DFT results

ordered Hf0.5Ti0.5I4 in C2, #5
functional: PBE
remark: doubtful: it includes the strain energy of another functional's geometry
formation energy: -1.0 eV/atom

NaLaZr2O6 in Fm-3m, #225
functional: r²SCAN+D3(BJ)-ATM
formation energy: -3.4 eV/atom

wurtzite AlN in P63mc
functional: B3LYP
theoretical smallest direct gap: 6.164 eV
lab value: band gap = 6.0 eV (hexagonal)

Cs2NaCrF6 in Fm-3m, #225
functional: PBE+U
largest spin moment on one atom: 2.827 μB

Sn2CTe6 in C222, #21
functional: PBEsol
volume: 42 Å³/atom

Si2N2O in Cmc21, #36, at 20 GPa
functional: PBEsol
volume: 10 Å³/atom
lab value: Si2N2O (Cmc21) at ambient pressure: volume = 11.81 Å³/atom (diffraction)

HfMg2 in Fd-3m
functional: MACE-MPA-0 (machine-learned potential)
shear modulus (Hill average): 37.87 GPa
Young's modulus (Hill average): 97.05 GPa
elastic constant C11: 124.5 GPa
elastic constant C12: 48.76 GPa
elastic constant C44: 37.86 GPa
Poisson's ratio (Hill average): 0.281

Ru2IrNi in P2/m, #10, at 20 GPa
functional: PBEsol
volume: 12 Å³/atom

TaMo2 in I4/mmm, #139
functional: PBE
formation energy: -0.2 eV/atom

Ru7Rh2Pt5 in P3m1, #156, +0.8% isotropic strain within the (10-10) plane
functional: PBEsol
volume: 14 Å³/atom

Bi3AsO7 in P-1, #2, +1% isotropic strain within the (001) plane
functional: PBE
volume: 15 Å³/atom

ordered Cs0.5Rb0.5PbI3 in P4/mmm, #123
functional: PBE0
theoretical smallest direct gap: 2.583 eV

RbKSn2O3 in R-3m, #166, +0.5% isotropic strain within the (0001) plane
functional: HSE06@PBE
theoretical smallest direct gap: 1.649 eV

ordered YIn0.5Al0.5N2 in P3m1, #156
functional: LDA
hole mass (harmonic mean over directions): 1.808 m_e

HfZrS2Se2 in C2
functional: GW (G0W0@PBE)
theoretical smallest direct gap: 3.173 eV

t-BaSnF4, -0.8% isotropic strain within the (001) plane
functional: rev-vdW-DF2
theoretical smallest direct gap: 3.587 eV